ordered Ti0.5Zr0.5O2 (C2/m, monoclinic) by rigid-ion Morse (force field) → cell volume per atom 14 Å³ per atom
AuCu2Ag (P4/mmm, tetragonal) by HSE12s → cell volume per atom 15 Å³ per atom
NbCoCu4 (F-43m), +1.5% biaxial strain in the (001) plane by BEEF-vdW → cell volume per atom 13 Å³ per atom
rock-salt CdS (Fm-3m) by mBEEF → cell volume per atom 21 Å³ per atom; vs observed: CdS (F-43m): volume 24.81 Å³/atom (diffraction)
Y4InS3 (I4/mmm, tetragonal) by HSE06 → cell volume per atom 23 Å³ per atom
GaAl4As2Sb3 (I-4m2), -1.5% biaxial strain in the (001) plane by PET-OMat-S+D3(BJ) (machine-learned potential) → cell volume per atom 26 Å³ per atom
HfTi4N5 (Immm), +0.5% uniaxial strain along [010] by r2SCAN → cell volume per atom 10 Å³ per atom
AuSi4 (Ccce) by HSE06 → cell volume per atom 16 Å³ per atom